DFT results

Compound & Space group & Functional & Remark & Atomic volume [Å3/atom] & measured \\
\hline
erbium trichloride (ErCl3) & #12 & vdW-DF3-opt2 & - & 28.8 & - \\
GdRh & #221 & HSE06+D3 & - & 19.4 & volume = 20.27 Å³/atom (diffraction) \\
2H-SnS2 & P-3m1 & r2SCAN+rVV10, at 300 K with vibrations & - & 23.3 & - \\
Heusler Co2MnSi & Fm-3m & r2SCAN meta-GGA & - & 10.9 & volume = 11.09 Å³/atom (diffraction) \\
praseodymium hexaboride (PrB6) & #221 & HSE06 hybrid DFT & - & 10.1 & volume = 10.00 Å³/atom (diffraction) \\
NaCl-type cerium monosulfide & - & vdW-DF-cx & - & 22.2 & volume = 24.11 Å³/atom (diffraction) \\
beta-MgMoO4 & C2/m & AM05 & - & 13.6 & volume = 13.23 Å³/atom (293 K, diffraction) \\
hexagonal dicerium trioxide & - & SCAN & - & 15.6 & Ce2O3 (P321): volume = 15.80 Å³/atom (diffraction) \\
phenacite (beryllium orthosilicate) & - & r2SCAN meta-GGA & - & 8.8 & volume = 8.85 Å³/atom (diffraction) \\
demicheleite-(I) (bismuth thioiodide) & - & RPBE & it relaxed far from the starting structure & 49.9 & volume = 29.62 Å³/atom (diffraction) \\
Na2CdGe2Se6 & Cc & rVV10 & - & 28.2 & volume = 27.11 Å³/atom (296 K, diffraction) \\
monoclinic zirconium(IV) oxide & - & BEEF-vdW & - & 12.1 & volume = 11.70 Å³/atom (diffraction) \\
triiron silicide (Fe3Si) & #225 & r2SCAN+D3 & - & 10.9 & volume = 11.24 Å³/atom (diffraction) \\
wolframite-type magnesium wolframate & #13 & rev-vdW-DF2 & - & 11.1 & volume = 11.00 Å³/atom (diffraction) \\
D022 tantalum trialuminide & - & B3LYP & - & 16.0 & volume = 15.75 Å³/atom (293 K, diffraction) \\
mercury monochloride (HgCl) & #139 & r2SCAN+D3 & - & 27.2 & volume = 27.35 Å³/atom (diffraction) \\
tantalum(III) chloride (TaCl3) & #12 & r2SCAN meta-GGA & - & 24.8 & TaCl3 (Fd-3m): volume = 41.17 Å³/atom (diffraction) \\
Nd4InSbS9 & #96 & r2SCAN+D4 & - & 24.0 & volume = 23.53 Å³/atom (293 K, diffraction) \\
K2Ce(PO4)2 & #141 & vdW-DF3-opt2 & - & 16.1 & volume = 15.86 Å³/atom (diffraction) \\
3R-silver indium oxide & - & HSE06 hybrid DFT & - & 14.8 & volume = 14.63 Å³/atom (diffraction) \\
ferberite (ferrous tungstate) & - & r2SCAN0 & - & 11.1 & volume = 11.13 Å³/atom (diffraction) \\
cubic yttrium sesquioxide & - & rev-vdW-DF2 & - & 14.9 & volume = 14.90 Å³/atom (295 K, diffraction) \\
Na2SO3 & P-3 & optB88-vdW & - & 13.1 & volume = 13.10 Å³/atom (diffraction) \\
jadarite NaLiHSiB3O8 & - & BEEF-vdW & - & 10.3 & volume = 9.90 Å³/atom (298 K, diffraction) \\